compound & symmetry & case & method & theoretical smallest direct gap [eV] & measured \\
\hline
trigonal CaPb$_3$I$_8$ (calcium lead iodide) & #164 & sheet, 2 layers & PBE+D3(BJ) & 2.874 & - \\
tetragonal HfTiO$_4$ (hafnium titanate) & #119 & - & DFT (PBEsol) & 2.460 & - \\
orthorhombic GeSi$_3$ & #26 & (010) surface, 6.7 Å film, hydrogen-capped & HSE06@PBE & 1.743 & - \\
trigonal Si$_3$Ge$_2$Sn & #156 & (11-20) surface, 6.0 Å film, hydrogen-capped & HSE03 & 1.929 & - \\
trirutile magnesium tantalate & - & (001) surface, 9.2 Å film & HSE06@PBE & 4.594 & MgTa2O6 (P42/mnm): optical gap = 4.28 eV (at an unstated temperature, from the absorption edge in transmission, on a single crystal) \\
tetragonal LaCuOSe (lanthanum copper oxyselenide) & #129 & (100) surface, 8.0 Å film & vdW-DF-C09 & 1.614 & bulk LaCuOSe (P4/nmm): band gap = 2.8 eV (powder, diffuse reflectance absorption edge) \\
β-vanadium(V) oxide & #11 & - & HSEsol & 3.140 & V2O5 (Pmmn): smallest direct gap = 2.3 eV (powder, diffuse reflectance) \\
rhombohedral SnSi$_3$ (tin silicide) & #160 & (11-20) surface, 12.2 Å film, hydrogen-capped & HSEsol & 1.408 & - \\
tetragonal LiBeAs (lithium beryllium arsenide) & #129 & (100) surface, 5.6 Å film & HSE06@PBE & 1.348 & - \\
rhombohedral Al$_2$AsSb & #160 & (11-20) surface, 6.3 Å film & hybrid DFT (HSE06) & 0.717 & - \\
Na3LiAgCl3Br2 & Imm2 & (100) surface, 4.0 Å film & hybrid DFT (HSE06) & 5.126 & - \\
AlBN$_2$ & - & (11-20) film, about 9 Å thick ({110} on the underlying cubic axes) & HSE06@PBE & 3.831 & - \\
zinc-blende cadmium sulphide & - & (110) surface, 6.2 Å film & PW91 & 1.852 & bulk CdS (cubic, F-43m): band gap = 2.5 eV (298 K) \\
monoclinic SnGeSe$_2$ & #11 & sheet, 1 layer & HSE06@PBE & 1.615 & - \\
tetragonal ZrO$_2$ (zirconium dioxide) & #137 & - & DFT (PBEsol) & 4.065 & ZrO2 (tetragonal, P42/nmc): smallest direct gap = 5.87 eV (film, nanostructure, 5 nm layers in Al2O3 nanolaminate, Al2O3 absorption subtracted, optical transmission and reflection) \\
hexagonal Ge$_3$Si & #186 & (10-10) surface, 7.0 Å film, hydrogen-capped & HSE06@PBE & 1.730 & - \\
wurtzite cadmium telluride & - & (11-20) surface, 11.5 Å film & DFT-LDA & 1.515 & CdTe (P63mc): band gap = 1.47 eV (film, UV-Vis absorption) \\
trigonal Ga$_2$SeS & #156 & sheet, 1 layer & RPBE+D3 & 2.411 & - \\
monoclinic Hg$_3$ZnSe$_2$Te$_2$ & #8 & (010) surface, 6.6 Å film & r2SCAN+rVV10 & 1.169 & - \\
wurtzite magnesium selenide & - & (10-10) surface, 11.0 Å film & HSE06@PBE & 3.589 & bulk MgSe (zinc blende, F-43m): band gap = 4.05 eV (300 K) \\
diamond cubic silicon & - & (001) surface, 9.5 Å film, hydrogen-capped & HSE06@PBE & 1.958 & bulk Si (Fd-3m): smallest direct gap = 3.4 eV (300 K) \\
rhombohedral SnGe (tin germanide) & #166 & (11-20) surface, 4.4 Å film, hydrogen-capped & DFT (r2SCAN) & 1.869 & - \\
orthorhombic Ge$_5$Si & #44 & (010) surface, 18.2 Å film, hydrogen-capped & PBE0@PBE & 2.026 & - \\
orthorhombic Li$_2$GeO$_3$ (lithium metagermanate) & #36 & - & DFT (PBEsol) & 3.918 & optical gap = 6.0 eV \\